DFT results

When GdNi3Sn6 in Pmmn is calculated with PBE+U, the a is 4.157 Å, the unit-cell edge length b is 7.879 Å and the length of lattice vector c is 12.79 Å.

We ran DFT (PBEsol) on hcp Os and found that its V/N is 14 A^3/atom. Experiment gives Os (P63/mmc) a volume of 13.98 Å³/atom (diffraction).

We ran GFN1-xTB (tight binding) on Si7C3 in R3m (remark: doubtful: it relaxed to a cell whose proportions differ from the given one's by over 8%; without LO-TO splitting) and found that its top zone-centre optical mode is 696 cm^-1.

When Ti3Si3C5 in Cm is calculated with DFT (PBEsol), the formation enthalpy is -0.1 eV per atom.

We ran DFT (PBE) on a sheet of MoReSe4 (+1% biaxial strain in its plane) and found that its average DOS within approximately ±0.2 eV of the Fermi level is 0.456 states/eV per atom.

When FeNi4 in C2/m (+1.6% uniaxial strain along [100]) is calculated with EAM (force field), the strain-induced change in total energy is 1.759 meV per atom and the uniaxial stress σ (positive in tension) is 3.326 GPa.

When CuCrS2 in R-3m is calculated with DFT (PBEsol), the net magnetization is 0.0 μB per atom.

We ran r2SCAN meta-GGA on LiYAgP2 in Pmmm and found that its average DOS within approximately ±0.2 eV of the Fermi level is 0.338 states/eV per atom.

When MnCrGa2 in Fm-3m (+2.25% shear strain between [110] and [001]) is calculated with BLYP, the net magnetization is 1.0 μB per atom.

When MoSeTe in P-6m2 is calculated with r²SCAN+rVV10, the electron band mass is 0.69 m_0.

When MnCoNi2 in Pmm2 is calculated with PET-OMat-S (machine-learned potential), the V/N is 11 A^3/atom.

We ran r2SCAN meta-GGA on CdZnS2 in R3m and found that its energy relative to the P-4m2 ordering is 16.89 meV per atom.

When VW2Ge3Si3 in Cm (-4.5% biaxial strain in the (001) plane) is calculated with DFT (PBEsol), the average DOS within approximately ±0.2 eV of the Fermi level is 0.297 states/eV per atom, the strain-induced change in total energy is 93.06 meV per atom and the mean biaxial stress (tension positive) is -26.14 GPa.

We ran BLYP+D3(BJ) on 15R-SiC (-1% biaxial strain in the (0001) plane) and found that its m_h* (harmonic average over directions) is 0.755 m_0. In experiments on unstrained SiC (6H, P63mc), the hole mass is 1 m_e.

When CdZnSSe in Pmm2 (+3.6% uniaxial strain along [010]) is calculated with HSE06@PBE, the calculated smallest direct gap is 1.841 eV. Measurements on Cd0.5Zn0.5S0.5Se0.5 (wurtzite, P63mc) find a band gap of 2.43 eV (film, 300 K, optical transmission).

We ran r2SCAN meta-GGA on GeSi3 in P-4m2 and found that its Voigt–Reuss–Hill shear modulus is 66.34 GPa, its VRH-averaged elastic modulus E is 160.1 GPa, its second-order elastic constant C11 is 187.7 GPa, its second-order elastic constant C12 is 28.51 GPa and its second-order elastic constant C13 is 56.81 GPa.

We ran DFT (PBEsol) on ZnSnPbCl6 in P312 (on the lattice of CdSnPbCl6) and found that its lowest q = 0 optical phonon frequency ν_opt (minus sign if imaginary) is -81.43 cm^-1.

When Zn4Te3S in P-43m is calculated with rSCAN, the electron band mass is 0.26 m_0.

We ran HSE06@PBE on a sheet of Bi2Se3 and found that its CBM depth below vacuum is 5.0 eV.

We ran HSE06 hybrid DFT on BaSrTi2O6 in Amm2 and found that its calculated energy band gap is 3.6 eV. When Ba0.5Sr0.5TiO3 (alloy, Pm-3m) is measured, the optical gap is 3.2 eV (film, spin-coated at 8000 rpm on Si(100), annealed 850 C, reflectance Tauc plot).

When TiNbVN3 in P-6m2 (P-6m2 order with 0% unlike pairs) is calculated with DFT (PBEsol), the calculated energy band gap is 0.0 eV.

We ran PET-OMAD-S (machine-learned potential) on Sc3Y2N5 in I4/mmm and found that its lowest q = 0 optical phonon frequency ν_opt (minus sign if imaginary) is 126.0 cm^-1.

We ran PBEsol+D3 on InB2N3 in P-6m2 (remark: doubtful: it includes the strain energy of another functional's geometry) and found that its formation enthalpy is 0.0 eV per atom.

When Mn2AlAs in P2_1 is calculated with DFT (PBE), the V/N is 13 A^3/atom.

When PbTi2SnO6 in P4mm (+0.75% biaxial strain in the (110) plane) is calculated with PET-OMAD-S (machine-learned potential), the V/N is 13 A^3/atom.

We ran PET-MAD-S 1.6 (machine-learned potential) on Pb2Pd3Al in R-3m and found that its bulk elastic modulus is 105 GPa.

When Al6Se5S in Cm is calculated with PBE+D3(BJ), the V/N is 24 A^3/atom.

We ran DFT (PBE) on GaAlSb2 in Cm (+1.6% uniaxial strain along [001], other dimensions held) and found that its m_h* (harmonic average over directions) is 0.121 m_0.

We ran DFT (PBEsol) on Li3N in P6/mmm (remark: doubtful) and found that its average electronic part of the relative permittivity is 5.977.

We ran DFT (PBEsol) on MnNiBr4 in P4/nbm and found that its formation enthalpy is -0.4 eV per atom.

When Al2ZrO5 in Cmcm (+2.25% shear strain between [100] and [001]) is calculated with MACE-MPA-0 (machine-learned potential), the strain-induced change in total energy is 1.861 meV per atom and the shear stress component is 2.289 GPa.

We ran DFT (PBEsol) on scheelite-type CaSeO4 and found that its crystal density is 4.127 g cm⁻³, its average nearest-neighbor distance ⟨d_NN⟩ is 1.787 Å, its a is 5.043 Å, its length of lattice vector c is 11.59 Å and its average Se-site bond length (4 nearest neighbors) is 1.660 Å. Measurements on it find a density of 3.93 g/cm³ (tetragonal) and a = 5.048, c = 11.664 Å (synchrotron X-ray powder diffraction).